{"formula": "CaLaNiCu₃", "sg": "Cm", "xc": "r²SCAN", "calculated Eg [eV]": 0.00}
{"formula": "LiAlSe2", "sg": "Pna21", "case": "start: r²SCAN", "xc": "GW (G0W0@r2SCAN)", "calculated Eg [eV]": 5.01, "expt.": "band gap 3.6 eV (powder, optical band gap)"}
{"formula": "Cs3Hg2F7", "sg": "I4/mmm", "xc": "HSE", "calculated Eg [eV]": 3.09}
{"formula": "indium oxide chloride", "sg": "Pmmn", "xc": "HSE06+D3", "calculated Eg [eV]": 4.08}
{"formula": "RbInW₂O₈", "sg": "P3̄m1", "xc": "HSE", "calculated Eg [eV]": 6.32}
{"formula": "Zn₂NBr", "sg": "Pna2₁", "xc": "r2SCAN+rVV10", "calculated Eg [eV]": 2.49, "expt.": "band gap 3.28 eV"}
{"formula": "K2MoO4", "sg": "C2/m", "xc": "G0W0 with spin-orbit coupling", "calculated Eg [eV]": 7.41}
{"formula": "Ba₂ZnBi₂", "sg": "Ibam", "xc": "HSE", "calculated Eg [eV]": 0.55}
{"formula": "Lu₂HfO₄I₂", "sg": "P3̄m1", "xc": "r2SCAN+D4", "calculated Eg [eV]": 2.94}
{"formula": "TlGeIO₆", "sg": "P312", "xc": "HSE", "calculated Eg [eV]": 3.00}
{"formula": "CsInSiO₄", "sg": "Imm2", "xc": "HSE", "calculated Eg [eV]": 4.45}
{"formula": "farringtonite (magnesium orthophosphate)", "xc": "HSE", "calculated Eg [eV]": 7.16}